Calculated properties

## Ba3Ir4Ga4 (I-43m), 193Ir Mössbauer spectrum
r2SCAN results
quadrupolar splitting for Ir: -2.55 mm/s
electric field gradient (EFG) Vzz at iridium nuclei: -16.5 ×10²¹ V/m²
asymmetry parameter of the electric field gradient at Ir: 0.00

## LaTa3O9 (P21/m), holes
r²SCAN+SOC results
S (300 K, doping 1e+21 cm⁻³): 174 μV K⁻¹

## TaCoRuSn (F-43m)
r2SCAN results
TC: 267 K
mean-field critical temperature: 327 K
asymptotic Curie temperature: 210 K
energy span of the magnon dispersion: 534 meV
quadratic spin-wave dispersion coefficient: 410 meV Å²
micromagnetic exchange constant: 5.3 pJ/m

## Fe3Au2 (I4/mmm), 197Au Mössbauer spectrum
r2SCAN results
quadrupolar splitting for Au: -0.57 mm/s
electric field gradient (EFG) Vzz at gold nuclei: -5.34 ×10²¹ V/m²
asymmetry parameter of the electric field gradient at Au: 0.11

## Ca2PtZn (P4/mmm)
r2SCAN results
electric field gradient (EFG) Vzz at platinum nuclei: -7.74 ×10²¹ V/m²
asymmetry parameter of the electric field gradient at Pt: 0.01

## CdO (P6_3mc), p-type conduction
HSE06+SOC results
S (300 K, doping 1e+18 cm⁻³): 629 μV K⁻¹
S (300 K, doping 1e+19 cm⁻³): 432 μV K⁻¹
S (300 K, doping 1e+20 cm⁻³): 244 μV K⁻¹
S (300 K, doping 1e+21 cm⁻³): 93 μV K⁻¹

## Cd3Zn2TeSe4 (Imm2)
HSE06+SOC results
S (undoped, τ ∝ 1/DOS, 600 K): -1005 μV K⁻¹

## PbCu2O2 (C2/c), based on the r2SCAN crystal structure
G0W0@HSE06 results
calculated VBM–CBM gap: 1.93 eV
experiment: band gap 1.7 eV (powder, optical measurement)

## Bi2PtIrO8 (P2/m)
r2SCAN results
absolute value of the nuclear quadrupole coupling constant of iridium: 248 MHz
maximum iridium nuclear quadrupole resonance (NQR) frequency: 125 MHz

## Y2MnIr3 (R-3m), 193Ir Mössbauer spectrum
r2SCAN results
quadrupolar splitting for Ir: -3.83 mm/s
electric field gradient (EFG) Vzz at iridium nuclei: -22.0 ×10²¹ V/m²
asymmetry parameter of the electric field gradient at Ir: 0.90

## Y2AuGa3 (Fmmm), 197Au Mössbauer spectrum
r2SCAN results
quadrupolar splitting for Au: 3.76 mm/s
electric field gradient (EFG) Vzz at gold nuclei: 35.4 ×10²¹ V/m²
asymmetry parameter of the electric field gradient at Au: 0.04

## Cd5OS4 (I-4m2), Co_Cd defect, Wyckoff 4e, x = 0, y = 0, z = 0.22
r²SCAN with HSE06 band edges results
remark: further charges may be stable
number of unpaired spins in charge state +2: 5